formula; space group; case; method; remark; result; experiment
CNaNpO5(100); Pmn21; thickness t = 4.9 Å; MACE-MPA-0 (machine-learned potential); -; surface energy 0.7 J/m²; -
CdO4Zn; P21/c; -; HSE06; -; computed band gap 3.7 eV; -
In2Zr(001); I41/amd; thickness t = 6.8 Å; HSE06; doubtful: it includes the strain energy of another functional's geometry; surface energy 1.2 J/m²; -
AsCaNi4P2; P4/mmm; neutral point defect P_As, simulation box of 32 atoms; HSE06; -; density of states within about 0.4 eV of the Fermi level 0.416 states/eV per atom; -
ThFe2Ge2; I4/mmm; -; r2SCAN; -; "lattice constant a 4.114 Å; lattice constant c 9.763 Å; density 9.826 g/cm³; mean distance to the nearest neighbour 2.502 Å; shortest distance between two atoms 2.330 Å"; a = 4.098, c = 10.222 Å (X-ray powder diffraction)
Rh2AgZn3; Cmmm; (010) surface, 12.7 Å film; PBEsol; -; density of states within about 0.2 eV of the Fermi level 0.320 states/eV per atom; -
palmierite-type Ba3O8V2; -; point defect As_O (5-fold site), 1 out of 16; HSE06; -; "lattice constant a 6.130 Å; lattice constant c 21.37 Å; mean distance from the doped site to its nearest neighbour 2.331 Å; change in volume per atom 8.874 %"; -
AgAlMg2Se4; I-42m; -; PBEsol; -; mean electron mass 0.16 electron masses; -
CuBiSF2; Cmcm; (100) surface, 5.8 Å film; HSEsol; -; electron affinity 3.7 eV; -
Nb2O3S5TiV; Cm; -; r2SCAN; -; "density 3.974 g/cm³; mean distance to the nearest neighbour 2.066 Å; lattice constant a 7.367 Å; lattice constant b 8.338 Å; lattice constant c 6.717 Å; β of the conventional cell 93.32 °"; -
LuNbO4; C2/m; -; r2SCAN+D3(BJ)-ATM+SOC; -; computed smallest direct gap 3.934 eV; -
Al3Co2Fe; P4/mmm; -; v2-sregTM; -; net moment 0.1 μB per atom; -
GeLi4S8SiZn2; C2; -; PBEsol; -; "mean distance from Si to its 4 nearest neighbours 2.138 Å; mean distance from Ge to its 4 nearest neighbours 2.223 Å"; -
Cu4Ga4Sr; I4/m; -; PBEsol; -; "elastic constant C33 197.9 GPa; elastic constant C44 28.09 GPa; Poisson's ratio (Hill average) 0.323"; -
Au2SbSn(11-20); R-3m; thickness t = 14.2 Å; HSE06; -; computed band gap 0.0 eV; -
AlInSe3; -; point defect As_Se (next to 3 Al) in a sheet, 4.76% As doping; HSE06; doubtful: a missing or small moment may come from starting with too little spin, or none; work function 6.8 eV; -